Computed values

Within MACE-MPA-0 (machine-learned potential), Na2TaAsO6 [#148] (remark: without LO-TO splitting) is found to have a highest optical phonon frequency at Γ of 849 cm^-1.
Mg5CuO6 [#8] was studied in SevenNet-0 (machine-learned potential) (remark: without LO-TO splitting), where its highest optical phonon frequency at Γ equals 546 cm^-1.
2H delafossite CuGaO2 was studied in DFT-r2SCAN (remark: without LO-TO splitting), where its highest optical phonon frequency at Γ equals 767 cm^-1. In experiments on CuGaO2 (rhombohedral delafossite, R-3m), the highest zone-centre phonon is 729 cm⁻¹ (Raman spectroscopy).
Be [#194] was studied in DFT-PBEsol (remark: without LO-TO splitting), where its highest optical phonon frequency at Γ equals 701 cm^-1.
Within r²SCAN+D4, wurtzite AlN [#186] (lattice fixed to that of GaN) (remark: without LO-TO splitting) is found to have a highest optical phonon frequency at Γ of 679 cm^-1. Experimentally, AlN (F-43m) has a highest zone-centre phonon of 646 cm⁻¹ (film, infrared spectroscopic ellipsometry).
Within PET-OMat-S (machine-learned potential), MnHgPI [P3m1] (remark: without LO-TO splitting) is found to have a highest optical phonon frequency at Γ of 267 cm^-1.
Within PET-OMat-S (machine-learned potential), RuCo6 [#63] (remark: without LO-TO splitting) is found to have a highest optical phonon frequency at Γ of 320 cm^-1.
WMo [#67] was studied in EAM (force field) (remark: without LO-TO splitting), where its highest optical phonon frequency at Γ equals 271 cm^-1.
Within SevenNet-0 (machine-learned potential), Fe7Pt8Co [Cmmm] (remark: without LO-TO splitting) is found to have a highest optical phonon frequency at Γ of 191 cm^-1.
L10 NiPt [P4/mmm] was studied in DFT-r2SCAN (remark: without LO-TO splitting), where its highest optical phonon frequency at Γ equals 235 cm^-1.
Within DFT-PBEsol, 2H-SiGe (-1.2% [11-20] uniaxial strain) (remark: without LO-TO splitting) is found to have a highest optical phonon frequency at Γ of 409 cm^-1. In experiments on Si0.5Ge0.5 (diamond-type random alloy, Fd-3m), the highest zone-centre phonon is 490 cm⁻¹ (film, 300 K, Raman scattering).
Within PET-OMat-S (machine-learned potential), La5Pb3C [#193] (remark: without LO-TO splitting) is found to have a highest optical phonon frequency at Γ of 421 cm^-1.